{"compound": "(001) cubic ruthenium diselenide surface", "system": "11.9 Å thick film", "method": "PET-MAD-S 1.6 (machine-learned potential)", "surface energy per unit area [J m⁻²]": 1.06}
{"compound": "AuCu3-type ScIn3", "space_group": "Pm-3m", "method": "PBEsol", "near-Fermi-level density of states (DOS, window half-width ≈ 0.2 eV) [states/eV per atom]": 0.515}
{"compound": "trigonal SnW2MoS8", "space_group": "P3m1", "system": "neutral sulfur on the tungsten site (site 1 of 2), 36-atom supercell, referenced to the pure elements", "method": "PBE+D3(BJ)", "defect formation energy [eV]": 4.98}
{"compound": "tetragonal MoV4Si3", "space_group": "I4/mcm", "method": "PET-MAD-S 1.6 (machine-learned potential)", "E_f [eV/atom]": -0.56}
{"compound": "monoclinic CoPt", "space_group": "C2/m", "method": "MEAM (force field)", "lowest zone-center optical phonon frequency (negative if imaginary) [cm⁻¹]": 105.7}
{"compound": "monoclinic Sc3In2N5", "space_group": "C2/m", "method": "r2SCAN", "electron band mass [m₀]": 0.52}
{"compound": "rhombohedral ferric oxide", "space_group": "R-3c", "method": "SevenNet-0 (machine-learned potential)", "volume [Å3/atom]": 10.7, "lab value": "volume 10.06 Å³/atom (diffraction)"}
{"compound": "Al4SbPAs2", "space_group": "Pm", "method": "GFN1-xTB (tight binding)", "maximum zone-centre phonon frequency ω_max of the modelled cell [cm⁻¹]": 407.8}
{"compound": "Hf2TaNbC4", "space_group": "P2/m", "system": "B substituting for C (next to 3 Hf, 1 Nb and 2 Ta), 12.5% B", "method": "PBEsol", "lattice parameter a [Å]": 5.548, "unit-cell edge length b [Å]": 3.204, "unit-cell parameter c [Å]": 5.567, "avg. dopant–NN distance (6 neighbors) [Å]": 2.283, "ΔV/V (per-atom volumes) [%]": 1.133}
{"compound": "(100) orthorhombic titanium monosilicide surface", "space_group": "Cmmm", "system": "7.3 Å thick film", "method": "PBE", "work function φ [eV]": 3.89}
{"compound": "(001) pyrite-type nickel diphosphide surface", "system": "8.1 Å thick film", "method": "WC", "work function φ [eV]": 4.98}
{"compound": "CuAgBr2", "space_group": "P-4m2", "method": "PBEsol", "density ρ [g/cm³]": 5.493, "average distance from each atom to its closest neighbor [Å]": 2.482, "average bond length from Ag to its 4 closest atoms [Å]": 2.657, "average bond length from Cu to its 4 closest atoms [Å]": 2.424}
{"compound": "tetragonal TiRhCoAl", "space_group": "P4mm", "method": "PET-OMat-S (machine-learned potential)", "lowest zone-center optical phonon frequency (negative if imaginary) [cm⁻¹]": 149.6}
{"compound": "(11-20) trigonal ScInAlN3 surface", "space_group": "P3m1", "system": "4.7 Å thick film", "method": "PBEsol", "work function φ [eV]": 4.39}
{"compound": "monoclinic Sc2Nb2BC", "space_group": "Cm", "method": "PBE", "lattice parameter a [Å]": 11.20, "unit-cell edge length b [Å]": 6.513, "unit-cell parameter c [Å]": 6.490, "angle β between the conventional lattice vectors a and c [°]": 124.5}
{"compound": "alpha-Mg3Bi2", "space_group": "P-3m1", "system": "(11-20) surface, 7.1 Å film", "method": "SCAN", "remark": "doubtful: it includes the strain energy of another functional's geometry", "surface energy per unit area [J m⁻²]": 0.58}
{"compound": "(11-20) trigonal zinc silicon nitride surface", "space_group": "P3m1", "system": "7.7 Å thick film", "method": "PBE", "surface energy per unit area [J m⁻²]": 0.97}
{"compound": "orthorhombic lanthanum aluminate", "space_group": "Cmcm", "method": "PBEsol", "theoretical max. energy gap near EF [eV]": 4.408, "theoretical E_gap (HOMO-LUMO) [eV]": 4.408, "lab value": "LaAlO3 (R-3c): band gap 5.6 eV (single crystal, optical measurement)"}
{"compound": "(10-11) trigonal titanium dioxide surface", "space_group": "P3221", "system": "3.9 Å thick film", "method": "LDA", "IP [eV]": 8.32, "lab value": "TiO2 (anatase, I41/amd): ionisation energy 7.3 eV (valence band maximum relative to vacuum)"}
{"compound": "PdAu", "space_group": "Pm-3m", "system": "(110) surface, 6.8 Å film", "method": "rev-vdW-DF2", "remark": "doubtful", "near-Fermi-level density of states (DOS, window half-width ≈ 0.2 eV) [states/eV per atom]": 0.840}
{"compound": "hexagonal InGaO3", "space_group": "P63/mmc", "system": "cadmium on the gallium site, substituted fraction x = 1/6", "method": "PBE", "lattice parameter a [Å]": 3.407, "unit-cell parameter c [Å]": 12.36, "avg. dopant–NN distance (5 neighbors) [Å]": 2.189, "ΔV/V (per-atom volumes) [%]": 3.420}
{"compound": "(100) MnP-type rhodium germanide surface", "system": "5.7 Å thick film", "method": "PBE", "work function φ [eV]": 4.76}
{"compound": "TiCrC2", "space_group": "R-3m", "system": "neutral N interstitial, 28-atom cell, from the pure elements", "method": "PBEsol", "defect formation energy [eV]": 4.27}
{"compound": "monoclinic Ti3Co4Al5", "space_group": "Pm", "method": "r2SCAN", "near-Fermi-level density of states (DOS, window half-width ≈ 0.4 eV) [states/eV per atom]": 0.686}
{"compound": "tetragonal NbRu3", "space_group": "P4/mmm", "system": "cobalt on the ruthenium site (site 2 of 2), -1.6% biaxial strain in the (001) plane, 1/24 doping", "method": "PBEsol", "near-Fermi-level density of states (DOS, window half-width ≈ 0.4 eV) [states/eV per atom]": 1.065}
{"compound": "(110) sphalerite-type cadmium selenide surface", "system": "11.0 Å thick film", "method": "WC", "CBM depth below vacuum [eV]": 4.55, "lab value": "CdSe (hexagonal, P63mc): electron affinity 4.95 eV"}
{"compound": "tetragonal HfZrN2", "space_group": "P4/mmm", "method": "SevenNet-0 (machine-learned potential)", "mixing enthalpy with respect to Fm-3m HfN and Fm-3m ZrN [meV/atom]": -1.357}
{"compound": "trigonal Cd2HgZnS4", "space_group": "P3m1", "method": "HSE06@PBE", "theoretical max. energy gap near EF [eV]": 1.549, "theoretical E_gap (HOMO-LUMO) [eV]": 1.549}
{"compound": "Au2AgSn", "space_group": "Cmcm", "method": "PET-OMAD-S (machine-learned potential)", "volume [Å3/atom]": 18.5}
{"compound": "hexagonal boron phosphide", "space_group": "P63/mmc", "system": "two-dimensional (2D) nanosheet, 3-layer", "method": "rev-vdW-DF2", "CBM depth below vacuum [eV]": 5.15}
{"compound": "GaSb", "system": "(110) film, about 13 Å thick, with As for the outermost Sb", "method": "HSE06@PBE", "CBM depth below vacuum [eV]": 4.05}
{"compound": "tetragonal HZO", "space_group": "I41/a", "system": "neutral missing oxygen atom, cell size N_atoms = 24", "method": "r2SCAN", "average outward displacement of the defect's nearest neighbors [Å]": -0.052, "maximum change in position of a host atom [Å]": 0.188}